Formula; Space group; System; Functional; Remark; Formation energy per atom [eV/atom]; experiment
LaRu2Si2N; I4/mmm; -; SevenNet-l3i5 (machine-learned potential); -; -0.82; -
TaNb5N6; P-62m; -; DFT-HSE06; -; -1.26; -
pyrochlore Lu2Zr2O7; Fd-3m; -; DFT-r2SCAN; -; -3.71; -
Ga3SbNAs3; Pmm2; -; BLYP; doubtful: it includes the strain energy of another functional's geometry; 0.08; -
InAl4Sb5; Imm2; -; DFT-HSE06; doubtful: it includes the strain energy of another functional's geometry; -0.27; -
BeHg2Zn2Te5; R3m; -; DFT-PBEsol; -; -0.24; -
YAlCO; R-3m; -; DFT (LDA); doubtful: it includes the strain energy of another functional's geometry; -1.86; -
Ce2Zn2Al4SiGe; Amm2; -; PET-OMat-S (machine-learned potential); -; -0.40; -
orthorhombic CaCl2; Pnnm; -; r²SCAN+D3(BJ); doubtful: it includes the strain energy of another functional's geometry; -2.80; formation enthalpy -795.4 kJ/mol (quoted from a thermochemical compilation)
VMoPd; P4/nmm; -; PET-OMAD-S (machine-learned potential); -; -0.17; -
NbVBr6; I4/mmm; -; DFT-HSE06; -; -1.06; -
Hf2SnSSe5; P3m1; -; HSE06+D3(BJ); -; -1.23; -
SrIrZn2; R3m; -; DFT-HSE06; -; -0.31; -
SrHfF6; Fm-3m; started as Fm-3m; RPA@r²SCAN; -; -4.03; -
In5P3Sb2; I-4m2; -; DFT-r2SCAN; -; -0.27; -
YIrNiP2; I-4m2; -; DFT-PBEsol; -; -1.00; -
CoAg5; P4/mmm; -; DFT (LDA); doubtful: it includes the strain energy of another functional's geometry; 0.23; -
MnGaAl; P42/mmc; -; SevenNet-l3i5 (machine-learned potential); -; -0.29; -
Rb2AuI; P4/mmm; -; DFT-HSE06; -; -0.93; -
Au2B; Pnnm; -; PET-MAD-S 1.6 (machine-learned potential); doubtful: it relaxed to a cell whose proportions differ from the given one's by over 8%; 0.47; -
Pb2HfGeN4; Cm; -; DFT-PBEsol; doubtful: two programs disagree under PBEsol; -0.32; -
BaRhIrSi2; I-4m2; -; DFT-PBEsol; -; -0.86; -
HgCd3S2Te2; P3m1; -; DFT (LDA); -; -0.39; -
PbGe7; P3m1; -; PET-MAD-S 1.6 (machine-learned potential); -; 0.11; -
Ti3MoSi2; P-3m1; -; revTPSS; doubtful: it includes the strain energy of another functional's geometry; -0.66; -
PbGe2Si5; P3m1; -; vdW-DF-cx; -; 0.19; -
VSn; P213; -; DFT (LDA); -; 0.04; -
InAl3N2As2; P3m1; -; rMS-RPBEl; -; -0.30; -
dehydroxylated pyrophyllite (Al2Si4O11); -; -; SCAN+rVV10; -; -3.17; -
Rh2PtCu2Al3; Cmm2; -; DFT-HSE06; -; -0.70; -
Ca4Sn2Te7Se; Pm; -; DFT-r2SCAN; -; -1.11; -
In4GaAsSb4; Imm2; -; DFT-HSE06; doubtful: it includes the strain energy of another functional's geometry; -0.24; -